DFT results

[HSE06] CuNpSe₂ [P2₁/c]: theoretical smallest direct gap = 1.28 eV, theoretical SOC-corrected band gap = 1.11 eV
[HSE06] AgIn₂AsS₂ [I-4m2]: theoretical smallest direct gap = 0.80 eV, theoretical density = 5.07 g/cm3, decomposition energy ΔE_d (compound minus competing phases) = 27 meV atom⁻¹
[r2SCAN+U] CaMnSiO4 [Pnma]: theoretical smallest direct gap = 3.28 eV
[PBE0] orthorhombic inverse perovskite Sr₃SiO: theoretical smallest direct gap = 1.33 eV, theoretical SOC-corrected band gap = 1.32 eV, theoretical density = 3.98 g/cm3, decomposition energy ΔE_d (compound minus competing phases) = -15 meV atom⁻¹; vs experiment: band gap 0.84 eV (powder, diffuse reflectance), optical gap 0.84 eV (from a Tauc plot for a direct gap, at room temperature, by diffuse reflectance, on a pressed powder)
[r2SCANh] Cu2MgSnSe4 [I-42m]: theoretical smallest direct gap = 0.90 eV, theoretical SOC-corrected band gap = 0.85 eV, theoretical density = 5.08 g/cm3, decomposition energy ΔE_d (compound minus competing phases) = 1 meV atom⁻¹; vs experiment: density 5.188 g/cm³ (tetragonal, directly measured density)
[HSE06] ThTiO₄ [I4₁/a]: theoretical smallest direct gap = 5.62 eV, theoretical SOC-corrected band gap = 5.47 eV, theoretical density = 7.33 g/cm3, decomposition energy ΔE_d (compound minus competing phases) = 23 meV atom⁻¹
[r2SCAN+U] MoSi2O6 [C2/c]: theoretical smallest direct gap = 1.47 eV
[HSE06] Na₂HgS₂ [P2₁/c]: theoretical smallest direct gap = 2.96 eV, theoretical SOC-corrected band gap = 2.84 eV
[HSE06] Sr3(AsO4)2 [R-3m]: theoretical smallest direct gap = 6.21 eV
[r2SCAN+rVV10] yttrium orthotantalate [I4₁/amd]: theoretical smallest direct gap = 5.01 eV; vs experiment: YTaO4 (C2/c): band gap 5.0 eV (transmittance)
[HSE06] cobalt sulfoantimonide [P2₁3]: theoretical smallest direct gap = 1.58 eV; vs experiment: CoSbS (Pbca): optical gap 0.62 eV (roughly, below 200 K, by extrapolating the optical absorption edge, on a single crystal)
[HSE06] BaSeF [Cmce]: theoretical smallest direct gap = 2.62 eV
[HSEsol] Ga₄SnSb₂Te [I-42m]: theoretical smallest direct gap = 0.81 eV, theoretical SOC-corrected band gap = 0.57 eV, theoretical density = 5.59 g/cm3, decomposition energy ΔE_d (compound minus competing phases) = 19 meV atom⁻¹
[HSE06] Mg₂CdZn₂Te₅ [I-4m2]: theoretical smallest direct gap = 2.24 eV, theoretical density = 4.80 g/cm3, decomposition energy ΔE_d (compound minus competing phases) = 12 meV atom⁻¹
[HSE06] Na₆CdCl₈ [Fm-3m]: theoretical smallest direct gap = 5.58 eV, theoretical density = 2.45 g/cm3, decomposition energy ΔE_d (compound minus competing phases) = -9 meV atom⁻¹
[HSE06] Cd4OSe3 [P-43m]: theoretical smallest direct gap = 0.77 eV
[HSE06] Ti3SnO8 [P2]: theoretical smallest direct gap = 4.22 eV, theoretical SOC-corrected band gap = 4.06 eV, theoretical density = 5.12 g/cm3, decomposition energy ΔE_d (compound minus competing phases) = 40 meV atom⁻¹
[HSE06] gallium(III) antimonide-I: theoretical smallest direct gap = 0.86 eV; vs experiment: band gap 0.72 eV (sphalerite, at Γ)
[r2SCAN] HgZnSeS [R3m]: theoretical smallest direct gap = 0.61 eV
[HSE06] Ge2Te3 [C2/m]: theoretical smallest direct gap = 1.64 eV
[HSE06] CaZnO2 [Pnma]: theoretical smallest direct gap = 3.79 eV
[HSE06] copper(I) tetrathiophosphate [Pmn2₁]: theoretical smallest direct gap = 2.37 eV
[HSE06] LiTlSnO₄ [Pmc2₁]: theoretical smallest direct gap = 2.41 eV, theoretical density = 7.40 g/cm3, decomposition energy ΔE_d (compound minus competing phases) = 23 meV atom⁻¹
[HSE06] AgCu₂PS₄ [I-4]: theoretical smallest direct gap = 2.18 eV
[HSE06] CaSbO3 [R3]: theoretical smallest direct gap = 3.55 eV
[HSE06] K₂AgSb [Cmcm]: theoretical smallest direct gap = 1.95 eV
[HSE06] ordered Cd₀.₇₅Zn₀.₂₅Te [P-43m]: theoretical smallest direct gap = 1.70 eV
[r2SCAN+U+rVV10] CaFeSi2O6 [C2/c]: theoretical smallest direct gap = 3.09 eV
[HSE06] In₅P₃S₃ [Pmm2]: theoretical smallest direct gap = 1.73 eV
[HSE06] Ag2CdSnTe3S [P1]: theoretical smallest direct gap = 0.90 eV
[HSE06] SrSb [P-62m]: theoretical smallest direct gap = 1.34 eV
[HSE06] ordered Mg₀.₂Zn₀.₈Se [P3m1]: theoretical smallest direct gap = 2.45 eV, theoretical SOC-corrected band gap = 2.31 eV, theoretical density = 4.75 g/cm3, decomposition energy ΔE_d (compound minus competing phases) = 11 meV atom⁻¹